DFT results

1. SrN2 (strontium nitride) [I4/mmm]: PET-OMAD-S (machine-learned potential) (remark: without LO-TO splitting) top zone-centre optical mode 1554 cm^-1
2. PbCsCl2Br perovskite [P4/mmm], -3% axial strain along [100] at fixed cross-section: SevenNet-l3i5 (machine-learned potential) (remark: without LO-TO splitting) top zone-centre optical mode 146 cm^-1
3. t-ZrO2, uniaxial strain ε = +1% along [110]: DFT (PBE) (remark: without LO-TO splitting) top zone-centre optical mode 612 cm^-1 [measured: unstrained ZrO2 (tetragonal, P42/nmc): highest zone-centre phonon = 648 cm⁻¹ (powder, Raman spectroscopy)]
4. ScTaO4 [Cmmm], -3.6% biaxial strain in the (001) plane: DFT (PBE) (remark: without LO-TO splitting) top zone-centre optical mode 860 cm^-1
5. cubic AlLaO3 [Pm-3m]: MACE-MPA-0 (machine-learned potential) (remark: without LO-TO splitting) top zone-centre optical mode 623 cm^-1
6. SrSe (strontium selenide) [Fm-3m], fixed CaSe cell: MACE-MPA-0 (machine-learned potential) (remark: without LO-TO splitting) top zone-centre optical mode 168 cm^-1 [measured: unstrained SrSe (Fm-3m): zone-centre TO phonon = 141 cm⁻¹]
7. CrRu3Si4 (chromium ruthenium silicide) [R3]: PET-OMat-S (machine-learned potential) (remark: without LO-TO splitting) top zone-centre optical mode 434 cm^-1
8. Rb2TiCl4Br2 [Imm2]: DFT (PBEsol) (remark: without LO-TO splitting) top zone-centre optical mode 341 cm^-1
9. BaFe2ZrO6 [P4/mmm]: MACE-MPA-0 (machine-learned potential) (remark: without LO-TO splitting) top zone-centre optical mode 617 cm^-1
10. ZnGe2HfO5 [P3m1]: rVV10 (remark: without LO-TO splitting) top zone-centre optical mode 542 cm^-1
11. Pb2AlTaO6 (lead aluminum tantalum oxide) [Fm-3m], fixed Ba2AlTaO6 cell: MACE-MPA-0 (machine-learned potential) (remark: without LO-TO splitting) top zone-centre optical mode 725 cm^-1
12. hcp Ir [P63/mmc], +1% biaxial strain in the (0001) plane: DFT (PBEsol) (remark: without LO-TO splitting) top zone-centre optical mode 206 cm^-1
13. Ge3Si5 [Pmm2]: AM05 (remark: without LO-TO splitting) top zone-centre optical mode 486 cm^-1
14. Ge5Si [Imm2], -3% uniaxial strain along [100]: GFN1-xTB (tight binding) (remark: without LO-TO splitting) top zone-centre optical mode 328 cm^-1
15. MgLiBi [F-43m]: DFT (PBE) (remark: doubtful; without LO-TO splitting) top zone-centre optical mode 342 cm^-1
16. HfZrSe4 (hafnium zirconium selenide), nanosheet, in-plane strain: +1%, biaxial: PET-MAD-S 1.6 (machine-learned potential) (remark: without LO-TO splitting) top zone-centre optical mode 238 cm^-1
17. In4TeSe2S [Cm]: PET-OMat-S (machine-learned potential) (remark: without LO-TO splitting) top zone-centre optical mode 284 cm^-1
18. Ca2H3NO6 [P-62m]: r²SCAN+D3(BJ)-ATM (remark: without LO-TO splitting) top zone-centre optical mode 3837 cm^-1
19. Bi2O3 (bismuth oxide) [P-3m1], at a pressure of 4.5 GPa: PET-OMAD-S (machine-learned potential) (remark: without LO-TO splitting) top zone-centre optical mode 422 cm^-1
20. LaCaBaAsO6 [F-43m]: DFT (PBE) (remark: without LO-TO splitting) top zone-centre optical mode 733 cm^-1
21. Er-Re-Pt compound ErRePt4 [F-43m]: PET-OMat-S (machine-learned potential) (remark: without LO-TO splitting) top zone-centre optical mode 258 cm^-1
22. LiH (lithium hydride) [Fm-3m], uniaxial strain ε = -1% along [111]: DFT (LDA) (remark: without LO-TO splitting) top zone-centre optical mode 664 cm^-1 [measured: unstrained LiH (Fm-3m): highest zone-centre phonon = 590.4 cm⁻¹ (zone-centre TO phonon)]
23. 2H-CuScO2, biaxial ε_∥ = +1.2%, (10-10) plane: PET-OMat-S+D3(BJ) (machine-learned potential) (remark: without LO-TO splitting) top zone-centre optical mode 712 cm^-1
24. Pb5Ge2Si5 [Pmm2]: PET-MAD-S 1.6 (machine-learned potential) (remark: without LO-TO splitting) top zone-centre optical mode 412 cm^-1